| Formula | Symmetry | lab value | Theory | Result |
|---|---|---|---|---|
| CsRbCu<sub>2</sub>ZrSe<sub>4</sub> | P2, No. 3 | - | r2SCAN+rVV10 | number of electrons in occupied 5p states per Cs atom 6.0; occupied Cs 5p band centre relative to the VBM -8.48 eV; number of electrons in occupied 4p states per Rb atom 6.0; occupied Rb 4p band centre relative to the VBM -11.31 eV; number of electrons in occupied 3d states per Cu atom 9.7; occupied Cu 3d band centre relative to the VBM -1.64 eV |
| Sc<sub>4</sub>PdGe<sub>3</sub> | Pmm2, No. 25 | - | r2SCAN meta-GGA | ε<sub>2</sub>^inter(3 eV) 12; ε<sub>2</sub>^inter(5 eV) 9.7 |
| TeSeI2 | Cm, monoclinic | - | r2SCAN+rVV10 | electron effective mass for density of states calculations 0.42 m_e; N<sub>c</sub> at 300 K 6.7e+18 per cm³; energy separation to the next conduction band 0.87 eV; effective mass of holes 0.58 m_e; effective hole mass for density of states calculations 1.8 m_e; N<sub>V</sub> (300 K) 5.9e+19 per cm³ |
| La<sub>5</sub>Sc<sub>4</sub>Pt<sub>4</sub> | I4/m, No. 87 | - | r2SCAN meta-GGA | N(E<sub>F</sub>) 1.04 per eV per atom |
| Hf<sub>4</sub>RhAl | I422, No. 97 | - | r2SCAN meta-GGA | ε<sub>1</sub> at 633 nm -7.8; imaginary part of the dielectric function at 633 nm 17 |
| Na<sub>4</sub>Tl<sub>3</sub>AgO<sub>8</sub> | C2/m, No. 12 | - | r2SCAN meta-GGA | Ag-site V<sub>zz</sub> -13.4 ×10²¹ V/m²; EFG asymmetry parameter η at the Ag site 0.12 |
| calcium thiosilicate | Ama2, No. 40 | - | r2SCAN shifted to the HSE06 gap | threshold energy for direct absorption of 1 per micrometer 4.58 eV; calculated offset of the absorption onset above the band gap 0.39 eV; threshold energy for direct absorption of 10 per micrometer 4.95 eV; α at 589 nm (direct transitions only) 0.00 per μm; ideal solar cell efficiency for a 0.5 μm thick absorber with direct absorption only 0.0 % |
| Y4Ni3Sn | Pmm2 | - | r2SCAN meta-GGA | Y-4d N(E<sub>F</sub>) per eV per Y atom 0.86; Ni-3d N(E<sub>F</sub>) per eV per Ni atom 0.37; Sn-5s N(E<sub>F</sub>) per eV per Sn atom 0.027; Sn-5p N(E<sub>F</sub>) per eV per Sn atom 0.51 |
| dizirconium carbide | Pnma, No. 62 | - | r2SCAN meta-GGA | heat of formation -0.69 eV atom⁻¹ |
| SrPdIn | Pbcm, No. 57 | - | r2SCAN meta-GGA | V/N 25.6 A^3/atom |
| Sc<sub>5</sub>PSe<sub>5</sub> | C2/m, No. 12 | - | r2SCAN meta-GGA | heat of formation -1.92 eV atom⁻¹ |
| Li<sub>3</sub>AgZr<sub>2</sub>S<sub>6</sub> | C2/m, No. 12 | - | r2SCAN meta-GGA | effective mass of electrons along the crystallographic b axis 0.42 m_e; effective electron mass in the c direction 0.77 m_e; effective mass of electrons normal to the (100) plane 30 m_e |
| Co3Si | Pmmn | - | r2SCAN meta-GGA | ⟨q<sub>Bader</sub>⟩(Co) -0.06 e; ⟨q<sub>Bader</sub>⟩(Si) 0.17 e |
| Ca<sub>8</sub>AgSn<sub>2</sub> | C2/m, No. 12 | - | r2SCAN meta-GGA | Ag-site V<sub>zz</sub> 2.36 ×10²¹ V/m²; EFG asymmetry parameter η at the Ag site 0.97; Sn-site V<sub>zz</sub> 4.72 ×10²¹ V/m²; EFG asymmetry parameter η at the Sn site 0.99 |
| Ga<sub>2</sub>SbS<sub>4</sub> | I4/m, No. 87 | - | r2SCAN+rVV10 shifted to the HSE06 gap | long-wavelength refractive index 2.70; high-frequency dielectric constant 7.26; 589 nm refractive index 2.53; birefringence Δn at long wavelengths 0.308; Δn at 589 nm 0.529; threshold energy for direct absorption of 1 per micrometer 1.81 eV |
| Sc<sub>3</sub>Mg<sub>2</sub>Hf<sub>2</sub> | Cmmm, No. 65 | - | r2SCAN meta-GGA | number of electrons in occupied 3d states per Sc atom 1.9; Sc 3d-band center vs. E<sub>F</sub> (occupied states) -1.07 eV; number of electrons in occupied 5d states per Hf atom 3.3; Hf 5d-band center vs. E<sub>F</sub> (occupied states) -1.39 eV |
| DyTa7O19 | P-6c2 | - | r2SCAN meta-GGA | bulk modulus 202 GPa |
| YSc<sub>3</sub>Mg<sub>2</sub> | P4/mmm, No. 123 | - | r2SCAN meta-GGA | ρλ product along the least favorable axis 28.0 ×10⁻¹⁶ Ω m² |
| Ti<sub>2</sub>CoCu | P4/mmm, No. 123 | - | r2SCAN meta-GGA | N(E<sub>F</sub>) 0.50 per eV per atom |
| BaInCrF<sub>6</sub> | P3m1, No. 156 | - | r2SCAN+U | modulus of the indium nuclear quadrupole coupling e²Qq/h 16.5 MHz; In NQR frequency ν<sub>NQR</sub> (highest line) 2.75 MHz; Cr-site V<sub>zz</sub> 0.74 ×10²¹ V/m²; EFG asymmetry parameter η at the Cr site 0.00; modulus of the chromium nuclear quadrupole coupling e²Qq/h 2.69 MHz; Cr NQR frequency ν<sub>NQR</sub> (highest line) 1.35 MHz |
| octalithium stannate | R-3, No. 148 | - | r2SCAN meta-GGA | compression modulus 103 GPa |
| SbSe2 | P-3m1 | - | r2SCAN+rVV10 | ρλ product along the least favorable axis 27.9 ×10⁻¹⁶ Ω m² |
| Mn<sub>2</sub>CoSb | Imm2, No. 44 | Mn2CoSb (F-43m): saturation moment per atom 0.98 μB (polycrystal, 5 K, SQUID) | r2SCAN meta-GGA | net spin moment 0.00 μB/atom |
| Rb<sub>2</sub>PdSe<sub>16</sub> | P-4b2, No. 117 | - | r2SCAN+rVV10 | electron effective mass for density of states calculations 1.0 m_e; N<sub>c</sub> at 300 K 2.5e+19 per cm³; energy separation to the next conduction band 0.00 eV; effective mass of holes 1.0 m_e; effective hole mass for density of states calculations 2.4 m_e; N<sub>V</sub> (300 K) 9.2e+19 per cm³ |